Simulation summary

[r2SCAN] rhombohedral MgMn(CN₂)₂ (R3̄m, #166): largest atomic moment = 4.18 μB, magnetisation = 0.00 T, lead of parallel spins over the best other order = -25 meV per magnetic atom
[Ziman's formula (on r²SCAN's electron-phonon coupling, with PBEsol's spin-orbit correction)] 1T-TiTe2 (P-3m1): rise of the phonon-limited resistivity with temperature at 300 K in r2SCAN, with any correction for spin-orbit coupling = 0.354 % per K
[r2SCAN] tetragonal indium bismuthide (P4/mmm, #123): density = 9.01 g/cm³, energy above competing phases = 181 meV/atom, cohesive energy = 2.25 eV/atom, states at Fermi level = 0.53 per eV per atom
[r²SCAN+rVV10] La3Mg2As2S2 (R-3m): contrast of the reflectance between polarisations at 555 nm = 2 points
[r2SCAN] hexagonal vanadium monoxide (P6₃/mmc, #194), temperature: 300, grain: 2: share of the heat-carrying phonons' scattering that is by four-phonon collisions at 300 K by the Boltzmann equation in r2SCAN = 3.7 %, free path beyond which half of the heat is carried at 300 K by the Boltzmann equation in r2SCAN = 115.0 nm
[r2SCAN] monoclinic Tm₅AsS₅ (C2/m, #12) (remark: 4f moments left out): net moment = 0.0 μB per atom
[an index that was given by hand] orthorhombic Zn₂TiSnN₄ (Pmn2₁, #31), gap: HSE06, wavelength: 193, period: 100, width: 30, height: 150 (remark: with an index that was given by hand): wire-grid extinction ratio at 193 nm = 62.9 dB, wire-grid transmittance at 193 nm = 28 %, film's refractive index n at 193 nm = 2.21, film's extinction coefficient k at 193 nm = 1.18
[Boltzmann equation in PET-MAD, on a structure that the potential relaxed and DFT didn't] monoclinic Ta₂TeO₈ (P2₁/c, #14), temperature: 300: share of the lattice thermal conductivity that is tunnelling between modes at 300 K by the Boltzmann equation in a learned potential = 4.99 %, share of the heat-carrying phonons' scattering that is by four-phonon collisions at 300 K by the Boltzmann equation in a learned potential = 4.2 %, free path beyond which half of the heat is carried at 300 K by the Boltzmann equation in a learned potential = 39.0 nm, lattice thermal conductivity along a at 300 K by the Boltzmann equation in a learned potential = 6.55 W/(m K), lattice thermal conductivity along b at 300 K by the Boltzmann equation in a learned potential = 13.91 W/(m K), lattice thermal conductivity along c at 300 K by the Boltzmann equation in a learned potential = 16.79 W/(m K)
[r2SCAN] Zr5Si4 (P41212), (111) surface: surface energy = 2.0 J/m²
[HSE06] rhombohedral ScGa₂RhO₆ (R3̄m, #166), temperature: 300: lattice thermal conductivity along c at 300 K by the Boltzmann equation in HSE06 = 13.85 W/(m K)
[r2SCAN] hexagonal RbAg₃Au₂ (P6/mmm, #191), (213̄0) slab: work function = 3.2 eV
[r2SCAN] orthorhombic indium monosulfide (Immm, #71): density = 4.59 g/cm³, energy above competing phases = 11 meV/atom, cohesive energy = 3.37 eV/atom [experiment: InS (Pnnm): density = 5.18 g/cm³]
[r2SCAN] hexagonal DySc₂Ta₃N₆ (P6₃/mcm, #193): shear modulus = 196 GPa, Young's modulus = 478 GPa
[r2SCAN] rhombohedral KNbS₂ (R3m, #160): bulk modulus = 78 GPa
[r²SCAN+rVV10] rhombohedral CsInGe₂Br₆ (R3, #146): volume = 34 Å³ per atom
[r²SCAN+rVV10] trigonal Ge₄S₅ (P3̄m1, #164): shear modulus = 19 GPa, Young's modulus = 47 GPa
[r2SCAN] orthorhombic La₃ThSi₈ (C222, #21): density = 5.64 g/cm³, energy above competing phases = 14 meV/atom, cohesive energy = 5.26 eV/atom, states at Fermi level = 0.50 per eV per atom
[r2SCAN] tetragonal Co₂AlB₂ (I4/mmm, #139): energy of formation = -0.2 eV per atom
[G0W0@r²SCAN, with spin-orbit coupling where it matters, averaged at 300 K, over all directions] cubic Ra₂HfTiO₆ (Fm3̄m, #225): mean hole mass by G0W0 = 1.55 mₑ
[PBEsol, with HSE06's band energies] WMoTe2Se2 (P-6m2), carriers: holes: hole mobility from full matrix elements, along the best axis = 210 cm²/(V s), hole mobility in the basal plane = 210 cm²/(V s), hole mobility along c, where the crystal is tetragonal, trigonal or hexagonal = 35 cm²/(V s), weighted hole mobility, the mobility times the density-of-states mass to the power 3/2 = 200 cm²/(V s), momentum relaxation time of holes = 100 fs, size of the Seebeck coefficient with 10¹⁸ holes per cm³, by that model = 460 μV/K
[G0W0 with the Bethe-Salpeter equation (from r²SCAN)] orthorhombic Pb₄Lu₂O₇ (Iba2, #45): calculated optical gap by G0W0 and the Bethe-Salpeter equation = 3.55 eV, energy of the lowest direct exciton by G0W0 and the Bethe-Salpeter equation = 3.61 eV, calculated binding energy of the exciton that the optical gap counts = 0.32 eV
[r2SCAN] rhombohedral STO (R3c, #161): energy of formation = -3.5 eV per atom [experiment: SrTiO3 (Pm-3m): formation enthalpy = -1671 kJ/mol (298 K, Kubaschewski's thermochemical tables)]
[r²SCAN, from the Fermi surface] monoclinic Pt₅Si₃ (C2/m, #12): mean plasma frequency = 3.76 eV
[r²SCAN+U] cubic Cu₃Be₂B₆O₁₄ (P4̄3m, #215): energy of formation = -2.1 eV per atom